Formula & Symmetry & Case & experiment & Functional & Remark & Result \\
\hline
Al5 Fe4 Ni1 & P4/mmm & - & - & EAM (force field) & - & incompressibility 83 GPa \\
Al3 Fe1 Rh2 & P4/mmm & - & - & HSE06 & - & DOS within ~0.2 eV of E$_F$ 0.199 states/eV per atom; G$_{VRH}$ 136.0 GPa; Hill Young's modulus E$_H$ 336.0 GPa; C$_{11}$ 393.3 GPa; C$_{12}$ 117.3 GPa; C$_{13}$ 121.1 GPa \\
GdRu2Si2 & I4/mmm & - & saturation moment per atom 1.4 μB (ThCr2Si2-type tetragonal, forced ferromagnetic, single crystal, 5 K, magnetization) & HSE06 & - & magnetic moment per atom 1.4 μB/atom \\
Co1 Ir2 Mo1 & Cmcm & +0.75% biaxial strain parallel to (001) & - & PBEsol & - & V/N 13 Å³/atom \\
Br & Cmce & at 1 GPa & - & r²SCANh & - & calculated energy band gap 2.6 eV \\
B1 N1 Zr2 & Cmcm & - & - & PBEsol & - & incompressibility 217 GPa \\
F30 O6 W7 & R-3 & at the lattice parameters of Te$_7$O$_6$F$_{30}$ & - & r2SCAN & - & calculated energy band gap 3.6 eV \\
Co1 Mn6 Ni3 & P4mm & - & - & PBEsol & doubtful & DOS within ~0.2 eV of E$_F$ 1.340 states/eV per atom; spin polarization around the Fermi energy 33.83 %; maximum spin magnetic moment on a single atom 1.404 μ_B \\
MoZrSeTe3 & P3m1 & +1.5% shear strain between [11-20] and [0001] & - & rVV10 & - & DOS within ~0.4 eV of E$_F$ 0.375 states/eV per atom; E$_{strain}$ 0.145 meV per atom; shear stress component 0.107 GPa \\
ordered GeS$_{0.5}$Te$_{0.5}$ & R3m & (0001) biaxial strain, ε$_∥$ = +1.5%, ε$_⊥$ = 0 & - & HSE06@PBE & - & calculated direct gap E$_g$,dir 0.596 eV \\
La2PdZnSb2O2 & P-4m2 & on the lattice of La2PdZnAs2O2 & - & HSE06 & - & calculated energy band gap 0.0 eV \\
Fe3 Pd4 Ru1 Sc8 & I4/mmm & under an applied pressure of 6 GPa & - & PBEsol & - & V/N 15 Å³/atom \\
Ag8 In1 Sn2 & C2/m & - & - & HSE03 & - & calculated energy band gap 0.0 eV \\
Cs2 I6 Ta1 & P-3m1 & - & - & rSCAN & - & DOS within ~0.2 eV of E$_F$ 1.024 states/eV per atom \\
C1 O2 & Pbcn & - & - & DD-r²SCANH & - & calculated energy band gap 11.9 eV \\
Ag1 Hg2 In1 Sc4 & R-3m & - & - & r2SCAN & - & V/N 21 Å³/atom \\
Mn$_2$AlB$_2$ MAB phase & Cmmm & +1.2% biaxial strain parallel to (001) & - & r²SCAN+rVV10 & - & magnetic moment per atom 0.2 μB/atom \\
C$_8$H$_{12}$S$_4$ & P-1 & - & - & PET-OMat-S+D3(BJ) (machine-learned potential) & - & V/N 11 Å³/atom \\
Rb2Cu2STe & Amm2 & - & - & EV93 & doubtful & directionally averaged hole effective mass (harmonic mean) 0.720 m₀ \\
Ga1 Mn2 S8 V3 & R-3m & - & - & PBEsol & not the ground state & formation enthalpy -0.7 eV/atom \\
ordered PbHf$_{0.25}$Zr$_{0.75}$S$_3$ & Pm & - & - & r2SCAN & - & formation enthalpy -1.4 eV/atom \\
ordered In$_{1.25}$Ga$_{0.75}$NAs & R3m & - & - & LDA & - & DOS within ~0.4 eV of E$_F$ 0.098 states/eV per atom \\
1T-VSe2 & P-3m1 & at 0.5 GPa & - & r²SCAN+rVV10 & - & magnetic moment per atom 0.4 μB/atom \\
C$_7$H$_4$Cl$_2$O & P2$_1$ & (001) biaxial strain, ε$_∥$ = +3%, ε$_⊥$ = 0 & - & rVV10 & - & E$_{strain}$ 1.989 meV per atom; average in-plane stress (σ$_{xx}$ + σ$_{yy}$)/2 (tensile > 0) 0.774 GPa \\
Ir7Cd & Fm-3m & - & - & PBEsol & - & G$_{VRH}$ 173.8 GPa; Hill Young's modulus E$_H$ 444.3 GPa; C$_{11}$ 494.9 GPa; C$_{12}$ 253.5 GPa; C$_{44}$ 221.8 GPa; ν$_{VRH}$ 0.278 \\
Ag3 F7 Hf1 & Cm & - & - & r2SCAN & doubtful & directionally averaged hole effective mass (harmonic mean) 8.083 m₀ \\
NiPd8In5 & Amm2 & - & - & MACE-MPA-0 (machine-learned potential) & - & formation enthalpy -0.4 eV/atom \\
Fe1 Ni2 V1 & P4/mmm & -0.5% biaxial strain parallel to (001) & - & rev-vdW-DF2 & doubtful & DOS within ~0.2 eV of E$_F$ 0.801 states/eV per atom; average Fermi velocity 1.842 10⁵ m/s; spin polarization around the Fermi energy -81.10 %; maximum spin magnetic moment on a single atom 1.308 μ_B \\
ThPb & P4/mmm & - & - & WC & - & DOS within ~0.2 eV of E$_F$ 0.766 states/eV per atom; average Fermi velocity 4.277 10⁵ m/s \\
C26H16 & P-1 & at 0.5 GPa & C26H16 (P-1) at ambient pressure: optical gap 1.4 eV (lowest singlet exciton) & LDA & - & calculated energy band gap 0.0 eV \\
BiPO4 & I41/a & - & BiPO4 (monoclinic, P21/c): formation enthalpy -1173 kJ/mol & HSE06 & - & formation enthalpy -2.0 eV/atom \\
Pt3Zn4 & R-3m & - & - & HSE06 & - & incompressibility 143 GPa \\